Calculated properties

| compound | space group | system | functional | remark | result | experimental value |
|---|---|---|---|---|---|---|
| Mg₄MnO₅ | I4/mmm, no. 139 | - | MACE-MPA-0 (machine-learned potential) | - | incompressibility 138 GPa | - |
| Au₃La | Fm-3m, no. 225 | in the unit cell of Mg₃La | vdW-DF-cx | - | avg. Fermi velocity vF 7.189 10⁵ m/s | - |
| zincblende gallium nitride | F-43m, no. 216 | - | DFT (PBE) | - | hole effective mass (harmonic mean over directions) 0.305 m₀; modulus of rigidity (Hill average) 97.17 GPa; E_Hill 247.6 GPa; elastic stiffness constant C11 258.7 GPa; elastic stiffness constant C12 144.8 GPa; elastic stiffness constant C44 138.9 GPa | C11 285 GPa (4.7 K, picosecond acoustics); GaN (F-43m): Young's modulus 293 GPa (film, Berkovich nanoindentation), C12 149 GPa (film, 515 nm, 295 K, surface Brillouin scattering), C44 157.7 GPa (film, 515 nm, 295 K, surface Brillouin scattering); GaN (P63mc): shear modulus 123 GPa (isotropic average of measured elastic constants); GaN (wurtzite, P63mc): hole mass 0.8 m_e |
| ZrTiNbN3 | Imm2 | -1.6% biaxial strain in the (001) plane | DFT (PBEsol) | - | density of electronic states g(E) within roughly 0.2 eV on either side of the Fermi level 0.378 states/eV per atom; strain energy Es 9.808 meV atom⁻¹; ⟨σ∥⟩ (tension positive) -9.400 GPa | - |
| Cu₃Pd₃Sn₂ | R-3m, no. 166 | in the unit cell of Co₃Cu₃Sn₂ | DFT (PBEsol) | - | density of electronic states g(E) within roughly 0.2 eV on either side of the Fermi level 0.274 states/eV per atom | - |
| Ta₂Zr | I4/mmm, no. 139 | uniaxial [001] strain of -1.5% | DFT (PBEsol) | - | lowest zone-centre optic mode frequency (negative when imaginary) 141.1 1/cm | - |
| Bi₂O₁₀SbTa | P4mm, no. 99 | external pressure of 4.5 GPa | DFT (PBE) | - | density of electronic states g(E) within roughly 0.4 eV on either side of the Fermi level 0.186 states/eV per atom | - |
| C₃GeTa₄ | P-43m, no. 215 | - | PET-OMAD-S (machine-learned potential) | - | lowest zone-centre optic mode frequency (negative when imaginary) 77.20 1/cm | - |
| TaAl5 | P6322 | - | MACE-MPA-0 (machine-learned potential) | - | volume per atom 15.7 Å3/atom | - |
| 10H-zinc sulfide | - | uniaxial [1-100] strain of -1% | DFT (PBEsol) | - | mean strain normal to the load axis 0.309 % | - |
| ordered Sb₂Se₀.₇₅Te₀.₂₅ | P3m1, no. 156 | - | DFT (r2SCAN) | doubtful | density of electronic states g(E) within roughly 0.4 eV on either side of the Fermi level 0.417 states/eV per atom | - |
| WMoTe4 | P-3m1 | -0.75% biaxial strain in the (0001) plane | rev-vdW-DF2 | - | volume per atom 25.1 Å3/atom | - |
| AlB₂N₃ | P6₃mc, no. 186 | - | GW (G0W0 from PBEsol) | - | calculated bandgap 5.26 eV | - |
| alpha-sodium disulfide | - | external pressure of 1 GPa | DFT (PBE) | doubtful | lowest zone-centre optic mode frequency (negative when imaginary) 67.05 1/cm | - |
| AlGaIn₄Sb₆ | Cm, no. 8 | uniaxial [100] strain of +1% | PET-OMat-S+D3(BJ) (machine-learned potential) | - | volume per atom 33.0 Å3/atom | - |
| AgGaMnO₄ | Cmcm, no. 63 | - | DFT (r2SCAN) | - | net spin moment 0.43 μB per atom | - |